According to MACE-MPA-0 (machine-learned potential), hexagonal Cd4As2Se (P-6m2) has an elastic tensor component C44 of 7.58 GPa, a Hill-averaged Poisson ratio of 0.368, a polycrystalline longitudinal sound velocity of 3.211 km/s, a v_t (polycrystal) of 1.466 km/s and a Debye temperature derived from elastic moduli of 156.4 K.
According to PET-OMAD-S (machine-learned potential), rhombohedral WNbCN (R3m) has a volume per atom of 11 Å³ per atom.
As measured, Ag2NiO2 (R-3m) has a = 2.915, c = 24.092 Å (diffraction). At the PBE level, Ag2NiO2 (R-3m) shows a lattice constant a of 2.920 Å, a c of 25.15 Å, a volumetric mass density of 8.220 g/cm3 and an average distance from each atom to its closest neighbor of 2.234 Å.
At the LAK level, KCo2Mg9 (P6/mmm) shows a density of states within about 0.4 eV of the Fermi energy of 0.574 states/eV per atom, a DOS spin polarization near E_F of -21.07 % and a largest on-site spin moment of 1.552 Bohr magnetons.